DFT-PBE run on Sr3Ti2SnO9 (P4/mmm), -2.4% uniaxial strain along [001], other dimensions held finished: electron effective mass m* = 0.61 m0
TPSS run on AlGaBi2 (P-4m2) (remark: doubtful: it includes the strain energy of another functional's geometry) finished: formation energy = 0.1 eV/atom
DFT-PBEsol run on Zn9Cd (#38), pressurized to 7.5 GPa finished: density of electronic states g(E) within roughly 0.2 eV on either side of the Fermi level = 0.202 states/eV per atom
DFT-PBE run on Bi2Pb2Te5 (#8) (remark: doubtful: the gap is so narrow that the bands may be crossed or inverted) finished: theoretical lowest direct bandgap = 0.216 eV
MACE-MPA-0 (machine-learned potential) run on Au6PdPt (#123) finished: compression modulus = 149 GPa
revPBE run on IrPtSi2 (P21/m), +1% biaxial strain in the (010) plane finished: density of electronic states g(E) within roughly 0.2 eV on either side of the Fermi level = 0.153 states/eV per atom
MACE-MPA-0 (machine-learned potential) run on SnNiS2 (#164) finished: compression modulus = 76 GPa
PW91 run on Mg2Na2GeSe (#25) finished: formation energy = -0.4 eV/atom
PET-OMat-S (machine-learned potential) run on Ca2MnNiO6 (P4/mmm) finished: lowest ω_opt(Γ) (< 0 if imaginary) = -47.63 cm-1
DFT-PBE run on cubic strontium hafnate finished: volume per atom = 14 Å^3/atom
DFT-PBEsol run on Mo2CrN3 (Cmc21) finished: density of electronic states g(E) within roughly 0.4 eV on either side of the Fermi level = 0.625 states/eV per atom
DFT (LDA) run on Hf2ZrS6 (C2/m), -1% biaxial strain in the (001) plane (remark: doubtful) finished: electron effective mass m* = 0.48 m0
DFT-PBE run on Ca4PTaS8 (#12) finished: formation energy = -1.3 eV/atom
DFT-PBEsol run on AlRuCo (#216), in the CoCuAl lattice finished: density of electronic states g(E) within roughly 0.2 eV on either side of the Fermi level = 0.722 states/eV per atom, average electron speed at the Fermi level = 2.231 10⁵ m/s, DOS spin polarization near EF = 21.21 %, largest on-site spin moment = 1.416 μ_B, direction-averaged ωp = 2.882 eV, direction-averaged ρλ = 22.08 10⁻¹⁶ Ω m²
WC run on Ge2SiC (#187) (remark: doubtful: it includes the strain energy of another functional's geometry) finished: formation energy = 1.3 eV/atom
WC run on MnNiSb (#119) (remark: not the ground state) finished: density of electronic states g(E) within roughly 0.4 eV on either side of the Fermi level = 0.559 states/eV per atom, largest on-site spin moment = 3.695 μ_B; vs lab value: MnNiSb (F-43m): ordered moment 3.85 μB (for Mn, XMCD sum rules)
hybrid DFT (HSE06) run on SnHfO4 (#65) finished: theoretical bandgap energy = 4.3 eV
GW (G0W0@PBE) run on hexagonal WO3 (P6/mmm) finished: theoretical lowest direct bandgap = 1.912 eV; vs lab value: WO3 (P21/c): smallest direct gap 3.5 eV (direct optical gap, photoelectrochemical)
PBE+D3(BJ) run on In8Te3Se3S2 (P3m1), +4.5% shear strain between [1-100] and [0001] finished: average nearest-neighbour interatomic distance = 2.700 angstrom, shortest S–neighbor distance in the first coordination shell = 2.588 angstrom, distance from S to its farthest first-shell neighbor = 2.595 angstrom
DFT-PBEsol run on CuSbTe2 (P3m1) finished: formation energy = 0.1 eV/atom
DFT-PBE run on Ni9Fe2Mn (#65), +3% (100) biaxial strain finished: density of electronic states g(E) within roughly 0.4 eV on either side of the Fermi level = 0.812 states/eV per atom, DOS spin polarization near EF = -38.56 %, largest on-site spin moment = 3.268 μ_B
PBE+D3(BJ) run on alpha-NaS (P-62m), +2.4% biaxial strain in the (0001) plane finished: electron effective mass m* = 0.38 m0
DFT (LDA) run on lead metastannate (PbSnO3) (#99) finished: hole conductivity effective mass (directional harmonic mean) = 0.856 m0
DFT (LDA) run on sodium tantalum oxide (NaTaO3) (#38) finished: theoretical bandgap energy = 2.4 eV; vs lab value: NaTaO3 (perovskite): band gap 4.0 eV (undoped photocatalyst)